Within GFN1-xTB (tight binding), WMoS4 (space group P-6m2) (+3.6% uniaxial strain along [0001], other dimensions held) (remark: doubtful: it relaxed to a cell whose proportions differ from the given one's by over 8%) is found to have a calculated electronic band gap of 0.90 eV. In the lab, unstrained WMoS4 (alloy, P63/mmc) shows a band gap of 1.4 eV (photoluminescence at ambient conditions).

Ga2S2Se (space group P-3m1, No. 164) was studied in PBE+D3(BJ), where its calculated electronic band gap equals 0.00 eV.